Computed values

* tetragonal Rb₂PdF₅ [P4/mmm]: PET-MAD-S 1.6 (machine-learned potential) (remark: without LO-TO splitting) top zone-centre optical mode 530 cm-1
* orthorhombic Al₂BiSbO₈ [Immm]: vdW-DF-C09 (remark: without LO-TO splitting) top zone-centre optical mode 719 cm-1
* rhombohedral ZrS₂ [R-3m], ε_biax = -1% in the (0001) plane: PET-OMAD-S+D3(BJ) (machine-learned potential) (remark: without LO-TO splitting) top zone-centre optical mode 361 cm-1; vs experimental value: unstrained ZrS2 (1T trigonal, P-3m1): highest zone-centre phonon = 334 cm⁻¹ (300 K, micro-Raman spectroscopy)
* monoclinic LiSeSbS [Pm], in the LiSeAsS lattice: vdW-DF2 (remark: without LO-TO splitting) top zone-centre optical mode 323 cm-1
* trigonal Li₂BaO₂ [P-3m1]: vdW-DF-cx (remark: without LO-TO splitting) top zone-centre optical mode 535 cm-1
* tetragonal Li₂AlF₅ [P4/mmm]: PET-MAD-S 1.6+D3(BJ) (machine-learned potential) (remark: without LO-TO splitting) top zone-centre optical mode 846 cm-1
* tetragonal ordered Ge₀.₅Si₀.₅S₂ [I-4]: GGA-PBEsol (remark: without LO-TO splitting) top zone-centre optical mode 523 cm-1
* rhombohedral CoNi₂Cu [R-3m]: PET-OMat-S (machine-learned potential) (remark: without LO-TO splitting) top zone-centre optical mode 289 cm-1
* trigonal Te [P3₁21]: PET-OMAD-S (machine-learned potential) (remark: without LO-TO splitting) top zone-centre optical mode 132 cm-1; vs experimental value: highest zone-centre phonon = 140 cm⁻¹ (trigonal, 300 K, Raman scattering)
* tetragonal AgAlSnS₄ [I-4]: GGA-PBEsol (remark: without LO-TO splitting) top zone-centre optical mode 440 cm-1
* Si2Sb2TeSe5 [P1], at 3 GPa: rVV10 (remark: without LO-TO splitting) top zone-centre optical mode 512 cm-1
* tetragonal BaSrCa₂As₂O [I4mm], in the BaSrCa₂Sb₂O lattice: GGA-PBEsol (remark: without LO-TO splitting) top zone-centre optical mode 299 cm-1